Simulation summary

Q: What does DFT-r2SCAN give for Na4AlTiGe2O8(PO4) (Cc)?
A: The cell volume per atom is 12.0 Å^3/atom.

Task: estimate the r2SCAN+rVV10 result for the (110) surface of Li3GdBr6 (C2).
Answer: surface energy σ 0.22 J m-2

Task: estimate the r2SCAN+rVV10, Reuss's bound at 300 K result for CuAu-ordered AsGa$_2$Sb (P-4m2).
Answer: bulk modulus in the Reuss approximation at T = 300 K from the r2SCAN meta-GGA 62.0 GPa

Task: estimate the DFT-HSE06 result for cubic GeTe (Fm-3m).
Answer: calculated minimum direct energy gap 0.54 eV and calculated band gap with SOC 0.39 eV
Measurements on GeTe (distorted rock salt, R3m) find a band gap of 0.6 eV.

Task: estimate the DFT-HSE06 result for CsSb$_2$Se$_4$ (P-1).
Answer: calculated minimum direct energy gap 1.95 eV and calculated band gap with SOC 1.55 eV

Q: What does G0W0@r2SCAN (with r2SCAN's spin-orbit coupling added) give for BeS$_4$Zn$_3$ (I-42m)?
A: The calculated direct bandgap E$_g$,dir (G0W0 with SOC) is 4.39 eV and the calculated minimum direct gap minus fundamental gap from G0W0 with spin-orbit coupling is 0.00 eV.

Task: estimate the r2SCAN+rVV10, against HSE06's band edges result for interstitial Zn in MgBeSn2As4 (I-4).
Answer: donor level below the CBM 0.40 eV and deepest defect level measured from the nearest band edge 0.40 eV

Q: What does DFT-r2SCAN give for cubic CZr$_2$?
A: The bulk elastic modulus is 133 GPa.

Q: What does DFT-HSE06 give for B$_3$O$_6$Sb (C2)?
A: The B (HSE06) is 56 GPa, the shear modulus (HSE06) is 37 GPa and the Young's modulus E from the HSE06 hybrid functional is 90 GPa.

Q: What does the study of doping limits (r2SCAN, against HSE06's band edges) give for N$_2$Sr$_2$Zn (I4/mmm)?
A: The n-type doping limit below the conduction band minimum is -0.96 eV, the E$_F$ − E$_V$ at the p-type doping limit is 0.69 eV and the higher of the two doping limits, each measured into the gap from its band edge is 0.69 eV.

Q: What does TASK give for c-N$_4$Zr$_3$ (I-43d)?
A: The calculated direct–fundamental bandgap difference (TASK) is 0.00 eV.

Task: estimate the DFT-r2SCAN result for AlCuTa (Amm2).
Answer: calculated density 10.47 g cm⁻³, energy above the convex hull of competing phases 36 meV per atom, cohesive energy (E$_{coh}$) 5.44 eV/atom and DOS at the Fermi level 0.40 per eV per atom

Q: What does RPBE give for AlB$_8$Ta$_3$(0001) (P6/mmm) (slab: large)?
A: The ΔE$_{ads}$(CO) at the RPBE level is -0.45 eV.

Q: What does DFT-r2SCAN give for O$_8$Ta$_2$Zn$_3$ (C2/c)?
A: The ΔH$_f$ is -2.44 eV/atom.

Q: What does DFT-r2SCAN give for AlO$_3$V(01-12) (R-3)?
A: The ionization potential is 4.27 eV.

Task: estimate the DFT-r2SCAN result for As$_3$Co$_3$NiS$_5$ (R3).
Answer: calculated density 5.90 g cm⁻³, energy above the convex hull of competing phases 52 meV per atom, cohesive energy (E$_{coh}$) 3.93 eV/atom and DOS at the Fermi level 0.26 per eV per atom

Q: What does DFT-r2SCAN give for N$_3$ScY$_2$(10-12) (P-3m1)?
A: The depth of the valence band maximum below the vacuum level in semilocal DFT is 3.45 eV.

Task: estimate the DFT-r2SCAN result for Nd₄CuTe₃ (Cmmm) (remark: 4f moments left out; the magnetic order is undecided).
Answer: net magnetic moment μ 0.07 μB per atom

Q: What does DFT-HSE06 give for ilmenite-type O$_3$SnZn (R-3)?
A: The n-type Fermi surface complexity factor N$_v$*K* from HSE06 is 1, the HSE06 electron effective mass along the lightest direction is 0.24 m_0, the HSE06 electron effective mass along the heaviest direction is 0.26 m_0, the assured N$_v$*K* for electrons (HSE06) is 1, the assured electron density-of-states effective mass (HSE06) is 0.24 m_0 and the minimum direct CB1–CB2 splitting near the CBM (HSE06, up to 5 eV) is 4.15 eV.

Q: What does DFT-r2SCAN give for the (120) surface of Pd5Sn2 (Ibam)?
A: The vacuum work function is 4.69 eV.

Task: estimate the r2SCAN+rVV10 result for HoO$_7$P$_2$Rb (P2$_1$/c).
Answer: self-trapped hole level depth 2.47 eV and energy gain upon hole self-trapping 0.979 eV

Task: estimate the DFT-r2SCAN result for Ba3Ag4Bi4 (Immm).
Answer: calculated density 8.34 g cm⁻³, energy above the convex hull of competing phases 21 meV per atom, cohesive energy (E$_{coh}$) 3.06 eV/atom and DOS at the Fermi level 0.16 per eV per atom

Q: What does DD-RSH-CAM with spin-orbit coupling give for Ag$_2$GeHgS$_2$Se$_2$ (Pc)?
A: The calculated energy gap is 1.52 eV.

Q: What does DFT-r2SCAN give for Li$_2$NbO$_6$Ta(01-12) (R3)?
A: The surface energy σ is 0.97 J m-2.

Task: estimate the DFT-r2SCAN result for Zr16BiAs15 (Im-3m).
Answer: ΔH$_f$ -1.20 eV/atom

Task: estimate the r2SCAN+rVV10 result for ScAl2Ge (P4/mmm).
Answer: cell volume per atom 17.2 Å^3/atom

Q: What does DFT-r2SCAN give for Al$_3$GaN$_4$ (Cm)?
A: The cell volume per atom is 10.7 Å^3/atom.

Q: What does derived from HSE06, and from the study of self-trapping (r2SCAN, with the carrier's self-interaction removed) give for NaBa3SbO6 (R-3c)?
A: The calculated bandgap minus the depth of the self-trapped hole (STH) level is 2.96 eV.

Task: estimate the DFT-r2SCAN result for Al$_2$CaGe$_2$ (P-3m1).
Answer: ΔH$_f$ -0.49 eV/atom

Task: estimate the DFT-HSE06 result for GeN$_4$SiZn$_2$ (Pmn2$_1$).
Answer: calculated minimum direct energy gap 3.51 eV

Task: estimate the DFT-HSE06 result for InAl2N3 (P63mc).
Answer: calculated minimum direct energy gap 2.47 eV

Q: What does r2SCAN+rVV10 give for 1T-Te$_2$Zr?
A: The cell volume per atom is 30.9 Å^3/atom.